DFT results

crystal & space group & system & measured & functional & remark & result \\
\hline
calcium oxide (CaO) & - & - & a = 4.81 Å (powder, X-ray diffraction), density = 3.35 g/cm³ (theoretical density) & r²SCAN & - & lattice constant a 4.809 Å; density 3.349 g/cm³; mean distance to the nearest neighbour 2.405 Å \\
WTiS$_{2}$Se$_{2}$ & P$\bar{3}$m1 & +1% (0001) biaxial strain & - & GFN1-xTB (tight binding) & doubtful: it relaxed to a cell whose proportions differ from the given one's by over 8% & volume 17.9 Å³ per atom \\